Compound & Symmetry & Case & Functional & Remark & Highest optical phonon frequency at Γ [cm-1] & measured \\
\hline
In₂YAlN₄ (indium yttrium aluminum nitride) & P3m1, trigonal & - & PET-MAD-S 1.6 (machine-learned potential) & without LO-TO splitting & 801 & - \\
CdZnTe₂ (cadmium zinc telluride) & P3m1, trigonal & - & CHGNet 0.3.0 (machine-learned potential) & without LO-TO splitting & 127 & - \\
rock-salt SiC & Fm3̄m, cubic & +2.4% uniaxial strain along [111] & PET-OMat-S (machine-learned potential) & without LO-TO splitting & 378 & unstrained SiC (3-layer polytype, F-43m): highest zone-centre phonon = 795 cm⁻¹ (Raman) \\
Y₂ScInN₄ (yttrium scandium indium nitride) & P2/m, monoclinic & - & PET-OMAD-S+D3(BJ) (machine-learned potential) & without LO-TO splitting & 594 & - \\
CdI2 & - & sheet & r2SCAN meta-GGA & without LO-TO splitting & 146 & - \\
HfSiC2 & P63mc & at 7.5 GPa & GGA-PBEsol & without LO-TO splitting & 874 & - \\
wurtzite InN & - & -2% biaxial strain in the (10-10) plane & GFN1-xTB (tight binding) & without LO-TO splitting & 441 & InN (F-43m): highest zone-centre phonon = 457 cm⁻¹ (film, Raman scattering) \\
ScYGa₂N₄ (scandium yttrium gallium nitride) & Pm, monoclinic & - & PET-OMat-S (machine-learned potential) & without LO-TO splitting & 655 & - \\
CuO & F-43m & - & PET-MAD-S 1.6 (machine-learned potential) & without LO-TO splitting & 297 & CuO (monoclinic (tenorite), C2/c): highest zone-centre phonon = 625 cm⁻¹ (powder, 300 K, Raman spectroscopy) \\
WMoN₂ (tungsten molybdenum nitride) & P6̄m2, hexagonal & +2% biaxial strain in the (0001) plane, other dimensions held & GGA-PBE & without LO-TO splitting & 470 & - \\
Pd₂Pt₂GeSi₃ & Pm, monoclinic & - & PET-OMat-S (machine-learned potential) & without LO-TO splitting & 384 & - \\
Ge₃Sn & P3m1, trigonal & - & PET-MAD-S 1.6 (machine-learned potential) & without LO-TO splitting & 270 & - \\
GaAs (gallium arsenide) & R3̄m, rhombohedral & - & PBE+D3(BJ) & without LO-TO splitting & 278 & GaAs (F-43m): highest zone-centre phonon = 269 cm⁻¹ (far-infrared ellipsometry) \\
Nb₆AlAs (niobium aluminum arsenide) & Pm3̄, cubic & - & PET-MAD-S 1.6 (machine-learned potential) & without LO-TO splitting & 296 & - \\
NaFeHf2O6 & Amm2 & - & CHGNet 0.3.0 (machine-learned potential) & not the ground state; without LO-TO splitting & 831 & - \\
La₂PbSnO₆ (lanthanum lead tin oxide) & R3̄, rhombohedral & - & PBE+U & without LO-TO splitting & 565 & - \\